DFT results

crystal  symmetry  system  functional  remark  result  experimental value
GeSi7  P3m1  -1.5% biaxial strain in the (10-10) plane, other dimensions held  r2SCANh  -  calculated direct gap Eg,dir 1.593 eV  -
TaPO5  P4/nmm  -  DFT (r2SCAN)  -  calculated direct gap Eg,dir 4.788 eV  -
T-YNbO4  -  -0.75% uniaxial strain along [001]  DD-RSH-CAM+SOC  -  calculated direct gap Eg,dir 6.938 eV  unstrained YNbO4 (C2/c): band gap 4.1 eV
6H-SiC  P63mc  -  DFT (PBEsol)  -  calculated direct gap Eg,dir 3.016 eV  SiC (3C, F-43m): smallest direct gap 6.0 eV (298 K)
strontium magnesium sulfide (Sr5MgS6)  C2/m  +2.4% uniaxial strain along [010], other dimensions held  DFT (LDA)  -  calculated direct gap Eg,dir 2.671 eV  -
scandium gallium aluminum nitride (ScGaAl2N4)  Cmmm  +0.75% uniaxial strain along [100]  DFT (LDA)  -  calculated direct gap Eg,dir 2.181 eV  -
scandium niobium oxide (ScNbO4)  C2/c  -  RS-DDH  -  calculated direct gap Eg,dir 5.358 eV  ScNbO4 (monoclinic wolframite-type, P2/c): band gap 4.8 eV (powder, UV-vis diffuse reflectance)
A-type Y2O3  P-3m1  -  GW (G0W0@r2SCAN)  -  calculated direct gap Eg,dir 6.352 eV  Y2O3 (Ia-3): band gap 5.5 eV
LiAgSc2Se3Te  P1  -  DFT (LDA)  -  calculated direct gap Eg,dir 1.952 eV  -
Mg2Zn2S3Te  R3m  -  M05  -  calculated direct gap Eg,dir 2.198 eV  -
Hg4Zn2S3Se3  P3m1  -1.5% biaxial strain in the (0001) plane  hybrid DFT (HSE06)  -  calculated direct gap Eg,dir 0.394 eV; E_strain 3.593 meV/atom; average in-plane stress (σxx + σyy)/2 (tensile > 0) -1.513 GPa  -
perovskite KZnF3  -  at 5 GPa  TPSS  -  calculated direct gap Eg,dir 6.060 eV  -
TeAt  P-1  -  BEEF-vdW  doubtful: it relaxed to a cell whose proportions differ from the given one's by over 8%  calculated direct gap Eg,dir 0.481 eV  -
Na2Al2OSe3  C2  -  HISS  -  calculated direct gap Eg,dir 4.279 eV; hole effective mass (harmonic mean over directions) 1.037 m₀; G_VRH 17.09 GPa; modulus of elasticity (Hill average) 44.48 GPa; Poisson's ratio (Voigt–Reuss–Hill average) 0.302; polycrystalline longitudinal sound velocity 4.247 km/s  -
AgCuIn2Te4  I-4  at 4 GPa  DFT (LDA)  -  calculated direct gap Eg,dir 0.280 eV  -
Al2PSb  Pmc21  -1% biaxial strain in the (001) plane  PBE0  -  calculated direct gap Eg,dir 2.125 eV  -
gallium aluminum telluride (GaAlTe2)  Pnma  -  DD-r2SCANH  -  calculated direct gap Eg,dir 2.056 eV  -
rubidium gold hydride (Rb2AuH5)  I4mm  -  HISS  -  calculated direct gap Eg,dir 2.911 eV  -
GaAl5N5As  R3  -  hybrid DFT (HSE06)  -  calculated direct gap Eg,dir 2.821 eV  -
BaSrSeSO8  P3m1  -  r2SCAN+SOC  -  calculated direct gap Eg,dir 4.950 eV  -
indium gallium aluminum arsenide (InGa2AlAs4)  I-4  -  hybrid DFT (HSE06)  -  calculated direct gap Eg,dir 1.440 eV  -
yttrium vanadium oxide (YVO4)  I41/amd  +1.5% shear strain between [001] and [100]  hybrid DFT (HSE06)  -  calculated direct gap Eg,dir 4.587 eV; E_strain 0.466 meV/atom; τ 0.752 GPa  YVO4 (I41/amd): optical gap 3.78 eV (at an unstated temperature, by optical absorption, on a single crystal)
CuC2NH2Br  P-1  +2.4% biaxial strain in the (010) plane, other dimensions held  HSE06+D3(BJ)  -  calculated direct gap Eg,dir 2.473 eV  -
indium gallium aluminum phosphide (In3GaAlP5)  Cm  -  rev-vdW-DF2  -  calculated direct gap Eg,dir 0.888 eV  -